DFT results

| Crystal | Space group | System | Method | Result | experiment |
|---|---|---|---|---|---|
| ordered Hf0.5Ti0.5O2 | Cm, no. 8 | Pd atom occupying a Ti lattice site (6-fold site), substitution level 1/8 | PBE | a 12.88 Å; unit-cell edge length b 3.912 Å; c lattice constant 6.808 Å; ⟨dNN⟩ (dopant site, 6-fold coordination) 2.052 Å; per-atom volume change ΔV/V0 0.487 % | - |
| Al4MgN8Zn5 | C2, no. 5 | - | r2SCAN | atomic volume 12.6 A^3/atom | - |
| BrPbS2Sb | C2/m, no. 12 | - | PBEsol | calculated largest energy gap near the Fermi level 1.130 eV; calculated ε(lowest unoccupied) − ε(highest occupied) 1.130 eV | - |
| magnesium germanium nitride (MgGeN2) | P3m1, no. 156 | (11-20)-oriented surface, 4.8 Å thin film | HSE06@PBE | ionization potential (IP) 6.09 eV | - |
| ordered W0.5Mo0.5S2 | Pm, no. 6 | nanosheet, 1-layer slab | PBE+D3(BJ) | calculated smallest direct gap 1.779 eV | bulk W0.5Mo0.5S2 (alloy, 2H, P63/mmc): smallest direct gap 1.94 eV (80 K, reflectance spectroscopy) |
| tin(II) oxide (SnO) | Pmn21, no. 31 | nanosheet, thickness of 3 layers | PBE+D3(BJ) | nearest-neighbor distance averaged over all atoms 2.152 Å; separation of the outermost nuclei along the surface normal 14.16 Å; average interlayer spacing 5.743 Å | - |
| dhcp aluminium | - | neutral monovacancy (site 1 of 2), 48-atom supercell | PBEsol | average outward relaxation of the first-neighbor shell around the defect -0.052 Å; largest displacement magnitude among host-lattice atoms 0.055 Å | - |
| χ-Co3W(0001) slab | - | 4.0 Å thin film | EAM (force field) | surface energy σ 1.79 J m⁻² | - |